TiSiO4 (P2_1, no. 4), in the unit cell of SiGeO4; B3LYP; theoretical minimum direct band gap: 6.298 eV
alpha-Ga2O3 (R-3c, no. 167), (0001)-plane biaxial strain: -1.5%; HSE06@PBE; theoretical minimum direct band gap: 4.814 eV [expt.: unstrained Ga2O3 (α (corundum), R-3c): smallest direct gap = 5.3 eV]
SnSi2O6 (C2), at 6 GPa; DFT (r2SCAN); theoretical minimum direct band gap: 4.332 eV
NaLi3C2O6 (C2/m), at 12 GPa; HSE06@PBE; theoretical minimum direct band gap: 6.597 eV
Mg2TiGeO6 (R3, no. 146), (10-10)-plane biaxial strain: -2.4%; DFT (r2SCAN); theoretical minimum direct band gap: 3.748 eV
ordered Hf0.25Ti0.75O2 (P2/m, no. 10); DFT (PBE); theoretical minimum direct band gap: 1.924 eV
wurtzite BeS (P63mc); HSE06@PBE; theoretical minimum direct band gap: 6.265 eV
CsBrF (I4/mmm, no. 139), (001)-plane biaxial strain: -0.75%; DFT (PBE); theoretical minimum direct band gap: 2.445 eV
Ba2H3NO6 (P-62m, no. 189); GW (G0W0@PBE); theoretical minimum direct band gap: 5.780 eV
cubic K2SiF6 (Fm-3m, no. 225); HSE06@PBE; theoretical minimum direct band gap: 9.935 eV [expt.: optical gap = 9.6 eV (powder, 7.3 K, exciton peak in synchrotron VUV luminescence excitation spectrum)]
Li4NCl (R-3m); GW (G0W0@PBE); theoretical minimum direct band gap: 3.292 eV
Zn2SiO4 (I-42d, no. 122); HSE06@PBE; theoretical minimum direct band gap: 4.523 eV [expt.: Zn2SiO4 (willemite, R-3): band gap = 5.4 eV]
GaSc2N3 (P3m1, no. 156); GW (G0W0@PBE); theoretical minimum direct band gap: 3.208 eV
GeSiN2O (Cc, no. 9), (001)-plane biaxial strain: +1%; optB88-vdW; theoretical minimum direct band gap: 3.690 eV
MoW2O9 (Cmmm, no. 65), uniaxial ε_[001] = +3%, ε_⊥ = 0; DFT (PBE); theoretical minimum direct band gap: 1.026 eV
theta-Al2O3; HSE06@PBE; theoretical minimum direct band gap: 6.973 eV [expt.: Al2O3 (R-3c): band gap = 8.8 eV]
CdInS2Cl (P2/m, no. 10); HSE06@PBE; theoretical minimum direct band gap: 1.486 eV
Na3As (Fm-3m, no. 225), [110] axis strained uniaxially by -1.5%; GW (G0W0@PBE); theoretical minimum direct band gap: 0.725 eV
MoSeTe (P-6m2, no. 187), under +5.4% shear between [11-20] and [1-100]; HSE06@PBE; theoretical minimum direct band gap: 1.075 eV
tetragonal BaTiO3 (P4mm, no. 99); GW (G0W0@PBE); theoretical minimum direct band gap: 3.669 eV [expt.: smallest direct gap = 3.13 eV (tetragonal, single crystal, 298 K, from k^2 extrapolation, optical absorption edge)]
Na3H6VO7 (R3, no. 146); PBE0; theoretical minimum direct band gap: 6.317 eV
ordered Sn0.25Si0.75O2 (R3m, no. 160); WC; theoretical minimum direct band gap: 3.251 eV
ordered Ge0.5Si0.5C (P6_3mc, no. 186); GW (G0W0@PBE); theoretical minimum direct band gap: 4.469 eV
ScAl3O6 (P-3m1, no. 164); HSEsol; theoretical minimum direct band gap: 5.962 eV